FeB-type titanium monosilicide, isolated Ta solute atom | DFT-r2SCAN | ΔH$_{sol}$(Ta on Ti site): -1.07 eV | enthalpy of solution of Ta substituting for Ti at the solubility limit: 0.04 eV | relaxation volume of Ta on the Ti site: 0.4 Å^3 | E$_{b}$(Ta_Ti–vacancy): 0.13 eV
BaSr2(PO4)2 [R3m] | DFT-HSE06 | net magnetic moment μ: 0.0 μB per atom
Tm5Rh4Ge10 [P4/mbm] | DFT-r2SCAN | modulus of elasticity in shear: 55 GPa | Young's modulus: 144 GPa
Gd$_{3}$GaO$_{6}$ [Cmc2$_{1}$, #36] | r²SCAN, with HSE06's ε∞ | maximum zone-center phonon frequency with LO-TO splitting: 679 1/cm
HgCd$_{4}$S$_{5}$ [R3m, #160], Sb substituting for S (SbS) | the study of a defect (r²SCAN, against HSE06's band edges) | E$_{f}$(defect) at E$_{F}$ = (E$_{V}$ + E$_{C}$)/2 for the most favorable chemical potentials: 1.49 eV
Ag7CdCr8Hf8S32 [Fmm2], (110) surface | DFT-r2SCAN | surface energy σ: 0.6 J m-2
Ba$_{2}$BiInO$_{6}$ [Fm$\bar{3}$m, #225] | DFT-r2SCAN | net magnetic moment μ: 0.0 μB per atom
InNb$_{3}$O$_{9}$ [C2/c, #15], (100) surface plane | the study of adsorption in HSE06+D4 (starting from r²SCAN's structures) | E$_{ads}$ of OH (HSE06+D4): 0.99 eV
PaZr$_{2}$ [P$\bar{6}$m2, #187], (11$\bar{2}$2) surface plane | r²SCAN+rVV10 | surface energy σ: 1.8 J m-2
LiAg$_{3}$Mn$_{2}$O$_{6}$ [C2/m, #12] | r²SCAN+U | mean atomic volume: 11 A^3/atom
CaY$_{2}$O$_{4}$ [Pnma, #62], (001) surface plane | DFT-r2SCAN | surface energy σ: 0.9 J m-2
Gd2S3-type scandia [Pnma, #62], nonmagnetic calculation | DFT-r2SCAN | mean atomic volume: 10 A^3/atom; vs measured: Sc2O3 (Ia-3): volume = 11.92 Å³/atom (diffraction)